| compound | symmetry | case | experimental value | functional | result |
|---|---|---|---|---|---|
| BHfN$_2$Cl | I$\bar{4}$m2, No. 119 | - | - | DFT (LDA) | G$_H$ 33.25 GPa; Hill Young's modulus E$_H$ 93.24 GPa; C11 191.5 GPa; C12 154.9 GPa; C13 107.3 GPa |
| Bi$_2$S$_3$ | - | two-dimensional structure, both in-plane lattice constants changed by -2% | - | DFT (r2SCAN) | harmonic mean of the directional hole effective masses 0.537 mₑ; strain energy per atom 4.311 meV/atom; mean in-plane stress (σ$_{xx}$ + σ$_{yy}$)/2 (negative in compression) -0.998 N/m |
| rocksalt LiBr | - | pressure: 15 GPa | LiBr (Fm-3m) at ambient pressure: volume 20.81 Å³/atom (diffraction) | DFT-PBEsol | volume per atom 15.0 Å³/atom |
| TeMoO$_6$ | P4/mmm, No. 123 | pressure: 2.5 GPa | - | DFT-PBEsol | average DOS within approximately ±0.2 eV of the Fermi level 0.090 states/eV per atom |